Simulation summary

In the lab, AlAs (F-43m) shows a volume of 22.67 Å³/atom (diffraction). wurtzite aluminum arsenide was studied in GFN1-xTB (tight binding), where its volume equals 21.7 Å³ per atom.

Within r²SCAN+D3(BJ), GaTlSSe (space group P3m1, #156) (uniaxial strain ∥ [1-100]: +0.75%) is found to have a volume of 25.7 Å³ per atom.